DFT results

- WPd2 (space group Immm): r²SCAN+D3(BJ) volume per atom 15 Å³/atom
- Ca2TiPtO6 (space group I4/m): r²SCAN0 volume per atom 11 Å³/atom
- ZnHgSi2O6 (space group R3): r2SCAN volume per atom 9 Å³/atom
- RbLi2InCl6 (space group R-3): PET-MAD-S 1.6 (machine-learned potential) volume per atom 28 Å³/atom
- CuO (space group P4_2/mmc), -2.4% uniaxial strain parallel to [001]: r2SCAN volume per atom 11 Å³/atom [measured: unstrained CuO (C2/c): volume = 9.85 Å³/atom (diffraction)]
- LaIn2Al (space group P4/mmm): HSE06 volume per atom 25 Å³/atom
- Pd5PtAg2 (space group Immm): r²SCAN+D3(BJ)-ATM volume per atom 15 Å³/atom
- Rb2LiInBr2Cl4 (space group P-1): r2SCAN volume per atom 29 Å³/atom
- Hf2Zr3Ga (space group P4/mmm): r2SCAN volume per atom 22 Å³/atom
- AlGaTe2 (space group P4/mmm): HISS volume per atom 25 Å³/atom
- Sr2Ta2O7 (space group C2/m): r2SCAN volume per atom 18 Å³/atom [measured: Sr2Ta2O7 (Cmc21): volume = 13.84 Å³/atom (diffraction)]
- Zr2Nb2CN (space group P3m1): optB86b-vdW volume per atom 15 Å³/atom